Computed values

Within DFT (r2SCAN), RbZnCl3 (space group Cmcm, No. 63) is found to have a volume of 29.7 Å³ per atom.
Within DFT (r2SCAN), Na12Si3N8 (space group C2, No. 5) is found to have a volume of 13.9 Å³ per atom.
Within DFT (r2SCAN), Ba2SiSb4 (space group P-1) is found to have a volume of 34.5 Å³ per atom.
Zn3AlPS3 (space group Amm2, No. 38) was studied in DFT (r2SCAN), where its volume equals 19.8 Å³ per atom.
Within hybrid DFT (HSE06), HfTa7SbTeO25 (space group Amm2) is found to have a volume of 13.7 Å³ per atom.
V5NiSi2 (space group P-4m2, No. 115) was studied in DFT (PBEsol), where its volume equals 12.2 Å³ per atom.
In the lab, VP2O7 (P21) shows a volume of 12.38 Å³/atom (diffraction). Within r2SCAN+U, VP2O7 (space group Fdd2, No. 43) is found to have a volume of 12.8 Å³ per atom.
Within DFT (r2SCAN), Mg6WO8 (space group Cmmm, No. 65) is found to have a volume of 10.1 Å³ per atom.
Within r2SCAN+U, Li2Mn5O10 (space group P-1, No. 2) is found to have a volume of 10.3 Å³ per atom.
Pt2VO6 (space group P2/m, No. 10) was studied in r2SCAN+U, where its volume equals 11.0 Å³ per atom.
Measurements on CuWO4 (P-1) find a volume of 11.10 Å³/atom (diffraction). Within r2SCAN+U, monoclinic wolframite-type copper(II) tungstate is found to have a volume of 10.9 Å³ per atom.
MgGa2ZrN4 (space group Pc, No. 7) was studied in DFT (r2SCAN), where its volume equals 12.7 Å³ per atom.
Within r2SCAN+rVV10, In3AlN4 (space group Cm) is found to have a volume of 14.1 Å³ per atom.
Rb4Re2O9 (space group P1) was studied in r2SCAN0, where its volume equals 20.1 Å³ per atom.
Cu4SnAs4P6 (space group R3m, No. 160) was studied in DFT (r2SCAN), where its volume equals 20.3 Å³ per atom.
Hf2ZrMoO (space group P4/mmm, No. 123) was studied in DFT (PBEsol), where its volume equals 16.3 Å³ per atom.